DFT results

RbGaO2 in Fd-3m, +1% biaxial strain in the (001) plane by DFT-LDA → strain energy 0.412 meV atom⁻¹, mean in-plane normal stress in the tension-positive convention 0.374 GPa
Li₂SbNbO₆ in R-3, rhombohedral by GW (G0W0 from PBE) → calculated smallest valence-to-conduction band gap at the same k-point 4.931 eV
ordered Mg₀.₂Zn₀.₈O in P3m1, trigonal, ordered, space group P3m1, 10% unlike pairs by r²SCAN → ΔEf -1.91 eV/atom
ordered Y₂Ga₀.₅Al₀.₅As₃ in P3m1, trigonal by r²SCAN → ΔEf -0.96 eV/atom
HfZrGeSiO8 in I-4 by PET-MAD-S 1.6+D3(BJ) (machine-learned potential) → atomic volume 10.0 Å³ per atom
2H-CrSe₂, (0001) biaxial strain, ε = -1% by r²SCAN+rVV10 → lowest optical phonon frequency at Γ (imaginary shown as negative) 25.21 cm⁻¹
ordered Ga₀.₆₂₅Al₀.₃₇₅P₀.₅As₀.₅ in R3m, rhombohedral, +2% biaxial strain in (10-10), no Poisson relaxation by GGA-PBEsol → mean distance to the closest neighbouring atom 2.421 angstrom, shortest As–neighbor distance in the first coordination shell 2.443 angstrom, longest As–neighbour distance in the first coordination sphere 2.500 angstrom
B2 RhFe by SevenNet-l3i5 (machine-learned potential) → atomic volume 13.7 Å³ per atom; vs experiment: volume 13.41 Å³/atom (diffraction)
cubic perovskite YAlO₃ in Pm-3m, cubic by r²SCAN → atomic volume 10.0 Å³ per atom; vs experiment: YAlO3 (P63/mmc): volume 12.34 Å³/atom (diffraction)
Hf₂NbSiO₈ in P-4m2, tetragonal, P = 1.5 GPa by GGA-PBE → atomic volume 10.7 Å³ per atom
shandite Co₃In₂S₂, shear strain of +2.25% between the [0001] and [11-20] directions by SevenNet-0 (machine-learned potential) → strain energy 0.923 meV atom⁻¹, tangential stress 0.825 GPa
Fe₂Pt₃Ni₃ in Cmmm, orthorhombic, uniaxially strained by -1.5% along [010] by EAM (force field) → strain energy 0.702 meV atom⁻¹, uniaxial stress (+ tensile, − compressive) -1.186 GPa
kalsilite (KAlSiO₄) in P6₃, hexagonal, +2% biaxial strain in (0001), no Poisson relaxation by PET-OMat-S (machine-learned potential) → strain energy 4.545 meV atom⁻¹, mean in-plane normal stress in the tension-positive convention 2.327 GPa
4H-SiC, (0001) biaxial strain, ε = -0.8% by GGA-PBE → length of lattice vector a 3.069 angstrom, c lattice constant 10.14 angstrom, D_calc 3.218 g/cm3, mean distance to the closest neighbouring atom 1.883 angstrom, shortest Si–neighbor distance in the first coordination shell 1.882 angstrom, longest Si–neighbour distance in the first coordination sphere 1.902 angstrom; vs experiment: unstrained SiC (4H, P63mc): a = 3.073, c = 10.115 Å; unstrained SiC (mixed 4H and 6H, P63mc): density 3.21 g/cm³ (ceramic, sintered with 1.5 wt% C added, about 0.6 wt% O in powder)
CoCuAl in I4mm, tetragonal by GGA-PBEsol → average Fermi velocity 3.997 10⁵ m/s, polycrystalline shear modulus in the Voigt-Reuss-Hill approximation 80.07 GPa, polycrystalline Young's modulus (Hill) 208.2 GPa, single-crystal elastic constant C11 237.9 GPa, single-crystal elastic constant C12 138.8 GPa, single-crystal elastic constant C13 151.7 GPa
ordered Cd₀.₇₅Zn₀.₂₅Te₀.₅Se₀.₅ in Amm2, orthorhombic, uniaxially strained by -1.2% along [001] by GGA-PBEsol → calculated smallest valence-to-conduction band gap at the same k-point 0.420 eV